Within GGA-PBEsol, rock-salt BaSe (Fm-3m) (-1.5% biaxial strain in the (001) plane) is found to have a polycrystalline longitudinal elastic wave velocity vl of 3.844 km/s, a polycrystalline shear wave velocity of 2.147 km/s and a Debye temperature derived from elastic moduli of 219.0 K.
MoPt2-type VNi2 was studied in GGA-PBEsol, where its min. optical phonon freq. at Γ (imag. as negative) equals 190.9 cm^-1.
InAl2P2As (I-4m2, #119) was studied in SCAN, where its min. optical phonon freq. at Γ (imag. as negative) equals 32.90 cm^-1.
Within r2SCAN meta-GGA, Li (Im-3m, #229) ((001) in-plane biaxial strain of -0.8%) is found to have a theoretical energy gap of 0.0 eV. When unstrained Li (bcc, Im-3m) is measured, the band gap is 0 eV (a metal, no gap).
Within GGA-PBEsol, zinc blende ZnSe (F-43m, #216) (P = 1.5 GPa) (remark: without LO-TO splitting) is found to have a highest phonon wavenumber at q = 0 (without LO–TO splitting) of 218 cm^-1. When ZnSe (zinc blende, F-43m) at ambient pressure is measured, the highest zone-centre phonon is 205 cm⁻¹ (powder, 300 K, Raman scattering).
wurtzite MgSe (P63mc) was studied in GLLB-SC, where its electron band mass equals 0.24 m_0.
Within DFT-LDA, 3C-SiC (under biaxial strain of +3% in the (110) plane, other dimensions fixed) is found to have a directionally averaged hole effective mass (harmonic mean) of 0.495 m_0. In the lab, unstrained SiC (3C, F-43m) shows a hole mass of 0.45 m_e.
B2AlP2As (P3m1, #156) was studied in r²SCAN+rVV10 (remark: doubtful: it includes the strain energy of another functional's geometry), where its formation energy from the elements equals -0.1 eV per atom.